According to PET-MAD-S 1.6 (machine-learned potential), zincblende CdS in F-43m has an average volume per atom of 25 Å^3/atom. In experiments on CdS (F-43m), the volume is 24.81 Å³/atom (diffraction).
According to DFT (PBEsol), Ir2N in Fm-3m has a density of states within about 0.2 eV of the Fermi energy of 0.635 states/eV per atom, an average vF of 5.615 10⁵ m/s, a polarization-averaged intraband plasma energy of 7.068 eV and a bulk resistivity × MFP, directional mean of 6.628 10⁻¹⁶ Ω m².
At the r2SCAN+SOC level, NbMoRuC in P-6m2 (remark: doubtful: it includes the strain energy of another functional's geometry) shows a ΔHf of -0.2 eV per atom.
According to DFT (PBEsol), HfSnTe4 in I-4 has an elastic tensor component C44 of 9.35 GPa, a Poisson's ratio (Hill) of 0.309, a polycrystalline longitudinal elastic wave velocity vl of 1.948 km/s, a transverse elastic wave velocity in the polycrystal of 1.024 km/s and a ΘD (elastic) of 103.2 K.